First-principles data

1. W4SiGe7 (Imm2): r²SCAN theoretical VBM–CBM gap 0.00 eV
2. tetragonal CaBa₂SbBr₂Cl (No. 123): PET-OMAD-S (machine-learned potential) G_VRH 14.85 GPa, aggregate Young's modulus Y (VRH) 37.69 GPa, elastic stiffness c11 59.64 GPa, elastic stiffness c12 7.02 GPa, elastic stiffness c13 8.20 GPa, elastic stiffness c33 81.24 GPa
3. tetragonal VTi₂Si₂ (No. 127), +1% uniaxial strain along [110]: MACE-MPA-0 (machine-learned potential) (remark: without LO-TO splitting) highest phonon wavenumber at q = 0 (without LO–TO splitting) 417 1/cm
4. KYIn2I3Cl3 (P1): r²SCAN (remark: doubtful: two programs disagree under PBEsol) electron effective mass 0.77 m₀
5. orthorhombic AgCd₃Nb₆ (No. 38): r²SCAN average volume per atom 18.8 Å³ per atom
6. tetragonal CuAuMg₄ (No. 97): BLYP E_f -0.37 eV/atom
7. rhombohedral In₅N₄P (No. 160): PET-OMat-S (machine-learned potential) lowest zone-center optical phonon frequency (negative if imaginary) 39.13 1/cm
8. RbK3Na2Sb2 (P3m1): LDA E_f -0.48 eV/atom
9. tetragonal ordered Mg₀.₂₅Zn₀.₇₅O (No. 115), +3% biaxial strain in the (001) plane, other dimensions held: N12-SX theoretical minimum vertical band gap 2.932 eV [measured: Mg0.25Zn0.75O (alloy, wurtzite, P63mc): band gap = 3.8 eV (film, 300 K, optical absorption)]
10. tetragonal Tl₂PBi (No. 122): LDA lowest zone-center optical phonon frequency (negative if imaginary) 16.31 1/cm
11. trigonal CuNiCo (No. 156): r²SCAN electronic density of states near the Fermi level (within about 0.2 eV) 0.911 states/eV per atom, Fermi-surface average of vF 3.502 10⁵ m/s, spin polarization near the Fermi level -68.58 %, maximum atom-resolved spin moment 1.967 μB
12. orthorhombic PtRhMoW (No. 47): LDA lowest zone-center optical phonon frequency (negative if imaginary) 112.0 1/cm
13. monoclinic Tl₂LaAcSe₃S (No. 6): GGA-PBEsol hole effective mass mh* harmonically averaged over directions 0.322 m₀, G_VRH 19.68 GPa, aggregate Young's modulus Y (VRH) 50.35 GPa, Γ-point frequency of the computational cell's topmost phonon branch 204.8 1/cm, AcLaTl₂Se₄–AcLaTl₂S₄ mixing energy (P2/m endmembers as reference) 2.847 meV per atom, isotropic Poisson ratio (VRH) 0.279
14. monoclinic HfSi₂O₆ (No. 8): GGA-PBEsol electron effective mass 0.90 m₀
15. orthorhombic ordered CdS₀.₅Te₀.₅ (No. 31): LDA average volume per atom 28.2 Å³ per atom
16. Ag2ZnSnS4 (I-42m), +1% biaxial strain in the (001) plane: WC (remark: without LO-TO splitting) highest phonon wavenumber at q = 0 (without LO–TO splitting) 327 1/cm
17. rhombohedral V₂NbTaC₃ (No. 160): GGA-PBEsol E_f -0.51 eV/atom
18. cubic TiS2 (Fd-3m), +6.75% shear strain between [110] and [001]: GGA-PBEsol avg. NN distance rNN 2.399 Å, shortest Ti nearest-neighbour distance 2.387 Å, first-shell Ti bond distance (max.) 2.426 Å
19. rhombohedral ordered PbSe₀.₈Te₀.₂ (No. 166), +2% biaxial strain in the (0001) plane, other dimensions held: r²SCAN lowest zone-center optical phonon frequency (negative if imaginary) -39.34 1/cm
20. orthorhombic ordered Sc₀.₈Ga₀.₂N (No. 71), on the lattice of Sc4InN5: OFR2 theoretical VBM–CBM gap 0.57 eV
21. tetragonal Cu₆NiRh (No. 123): r²SCAN resistivity ρ at 300 K 7.5 micro-ohm cm
22. SnSi7 (Cm), -1.6% biaxial strain in the (001) plane: HSE first-shell Sn bond distance (max.) 2.552 Å, perpendicular strain ε⊥ along the (001) normal 1.020 %
23. cubic SnCoLa₃ (No. 221), -1.6% biaxial strain in the (111) plane: SevenNet-l3i5 (machine-learned potential) average volume per atom 30.6 Å³ per atom
24. hexagonal Al₂RuTi (No. 187): PBEsol+DMFT largest screened d-shell local moment in the paramagnetic phase 0.147 μB, largest instantaneous d-electron local moment 1.670 μB, m*/m_band 1.166